Computed values

r2SCAN run on InMoO4F (C2/m), uniaxial [001] strain of +1.5% (remark: doubtful: two programs disagree under PBEsol) finished: c-axis length = 8.467 Å
PBEsol run on Ca4Po3Te (Pm-3m), biaxial ε∥ = +2.4%, (001) plane finished: atomic volume = 34.3 Å3/atom
r2SCAN run on HfV2S4Se2 (P-3m1), lattice parameters set to HfZr2S4Se2 values finished: D(E) averaged from about 0.2 eV below to about 0.2 eV above EF = 0.468 states/eV per atom, electron spin polarization in an energy window around EF = 77.59 %, largest local spin magnetic moment μ_spin = 1.541 μ_B
r2SCAN run on Tl2PdCl3Br (Amm2), uniaxial [001] strain of +0.8% (remark: without LO-TO splitting) finished: highest Γ-point phonon frequency = 313 1/cm
r2SCAN run on HfZr3Pd2 (P4mm), pressurized to 8 GPa finished: D(E) averaged from about 0.2 eV below to about 0.2 eV above EF = 0.597 states/eV per atom
PBEsol run on Cu2InGa (P4/mmm) finished: min. optical phonon freq. at Γ (imag. as negative) = 80.15 1/cm
PET-OMAD-S (machine-learned potential) run on Ga3AlP3N (Amm2) finished: heat of formation = -0.40 eV/atom
MACE-MPA-0 (machine-learned potential) run on MgLi2SiTe4 (I-42m), uniaxial [100] strain of +1% finished: atomic volume = 30.9 Å3/atom
LDA run on ZnAl2SeTe3 (P1) finished: atomic volume = 27.7 Å3/atom
MACE-MPA-0 (machine-learned potential) run on Mn2FeNi (Pmm2), pressurized to 6 GPa finished: min. optical phonon freq. at Γ (imag. as negative) = 136.4 1/cm
r2SCAN run on Al4GaNPAs3 (Cm) finished: min. optical phonon freq. at Γ (imag. as negative) = 50.10 1/cm
HSE06+D3(BJ) run on HfSnSe2Te2 (C2/m), +1% biaxial strain in the (100) plane finished: atomic volume = 27.2 Å3/atom
PBEsol run on Ba3Ta2O8 (R-3m) finished: effective mass of electrons = 0.42 m0
PBEsol run on Cd4SnS5 (I4/mmm) finished: C33 = 136.7 GPa, C44 = 29.58 GPa, isotropic Poisson ratio (VRH) = 0.316, vL (polycrystal) = 4.507 km s⁻¹, polycrystalline transverse sound velocity = 2.339 km s⁻¹, Debye temperature from elastic constants = 285.3 K
PBEsol run on BaCu2Al (R-3m) finished: e-ph resistivity at 300 K (I ∥ ab) = 13.27 uOhm cm, c-axis ρe-ph at 300 K = 68.27 uOhm cm, EPC constant λ = 0.397, mean free path of electrons at 300 K = 7.733 nm
HSE06 run on LiAgPb2Cl6 (R3) finished: computed band gap = 4.70 eV
PET-MAD-S 1.6 (machine-learned potential) run on LiRhTe2 (P-3m1) finished: C44 = 29.51 GPa, isotropic Poisson ratio (VRH) = 0.268, vL (polycrystal) = 3.634 km s⁻¹, polycrystalline transverse sound velocity = 2.046 km s⁻¹, Debye temperature from elastic constants = 243.3 K
optB88-vdW run on Ir3InAl2 (P4/mmm) finished: heat of formation = -0.67 eV/atom
MACE-MPA-0 (machine-learned potential) run on Fe5Co (P-62m) finished: atomic volume = 11.7 Å3/atom
HSE12 run on SrMg2As2 (C2/m) finished: computed band gap = 2.16 eV
r2SCAN run on platinum ditelluride (Pa-3) finished: atomic volume = 24.5 Å3/atom; vs experiment: PtTe2 (P-3m1): volume = 24.43 Å³/atom (diffraction)
HSE06+D3(BJ) run on tungsten thiotetrachloride (P-1) finished: computed band gap = 2.78 eV
HSE06 run on SnHfO3 (R3m) finished: computed band gap = 3.76 eV
HSE06 run on NaRuF6 (P312) finished: lattice parameter along the a axis = 5.276 Å, c-axis length = 5.007 Å, theoretical density = 3.275 g cm⁻³, average nearest-neighbor distance = 1.917 Å